Calculated properties

According to DFT-PBE, L12 NbIr₃ has a second-order elastic constant C44 of 246.5 GPa, a ν_VRH of 0.235, an aggregate compressional wave velocity VP of 5.650 km/s, a polycrystalline shear wave velocity of 3.325 km/s and an elastic Debye temperature θD of 444.1 K.
According to PET-OMAD-S (machine-learned potential), Mo₆SbTe₈ (R3̄, No. 148) has a second-order elastic constant C44 of 27.30 GPa, a ν_VRH of 0.339, an aggregate compressional wave velocity VP of 3.198 km/s, a polycrystalline shear wave velocity of 1.577 km/s and an elastic Debye temperature θD of 182.3 K.
According to PET-OMat-S (machine-learned potential), Cd₂Zn₃S₄Se (R3m, No. 160) has a second-order elastic constant C44 of 18.27 GPa.
At the PET-OMat-S (machine-learned potential) level, Al₅P₃As₂ (R3m, No. 160) shows a second-order elastic constant C44 of 38.43 GPa, a ν_VRH of 0.258, an empirically predicted hardness HV of 6.584 GPa, an aggregate compressional wave velocity VP of 6.828 km/s, a polycrystalline shear wave velocity of 3.902 km/s and an elastic Debye temperature θD of 461.4 K.
At the PET-OMat-S (machine-learned potential) level, Mg₄Sn₃SiP₈ (P3m1, No. 156) shows a second-order elastic constant C44 of 20.55 GPa.
According to EAM (force field), Cu3Co2Ni (P4/mmm) has a second-order elastic constant C44 of 98.51 GPa.
At the MACE-MPA-0 (machine-learned potential) level, Co2Ni2Cu4Al7 (P3m1) shows a second-order elastic constant C44 of 55.73 GPa, a ν_VRH of 0.322, an aggregate compressional wave velocity VP of 5.918 km/s, a polycrystalline shear wave velocity of 3.032 km/s and an elastic Debye temperature θD of 418.5 K.
At the DFT-PBEsol level, Al (Fm-3m) shows a second-order elastic constant C44 of 39.93 GPa. As measured, it has a C44 of 28 GPa (fcc).
At the PET-OMat-S (machine-learned potential) level, In₂GaAuSb₄ (R3m, No. 160) shows a second-order elastic constant C44 of 8.96 GPa, a ν_VRH of 0.372, an aggregate compressional wave velocity VP of 3.036 km/s, a polycrystalline shear wave velocity of 1.372 km/s and an elastic Debye temperature θD of 143.4 K.
According to MACE-MPA-0 (machine-learned potential), GaB₂PAs₂ (P3m1, No. 156) has a second-order elastic constant C44 of 42.20 GPa, a ν_VRH of 0.284, an empirically predicted hardness HV of 7.561 GPa, an aggregate compressional wave velocity VP of 5.912 km/s, a polycrystalline shear wave velocity of 3.249 km/s and an elastic Debye temperature θD of 429.0 K.
At the DFT-PBEsol level, 3C-GaP shows a second-order elastic constant C44 of 67.42 GPa, a ν_VRH of 0.240, an empirically predicted hardness HV of 8.038 GPa, an aggregate compressional wave velocity VP of 6.114 km/s, a polycrystalline shear wave velocity of 3.577 km/s and an elastic Debye temperature θD of 434.4 K. As measured, GaP (F-43m) has a C44 of 71.6 GPa (293 K), a Poisson's ratio of 0.244 (isotropic average of measured elastic constants), a Knoop hardness of 950 kgf/mm² (zinc-blende), a longitudinal speed of sound of 6.32 km/s (298 K), a transverse speed of sound of 3.75 km/s and a Debye temperature of 460 K (cubic).
According to PBE+D3(BJ), SiSSe (P3m1, No. 156) has a second-order elastic constant C44 of 12.28 GPa.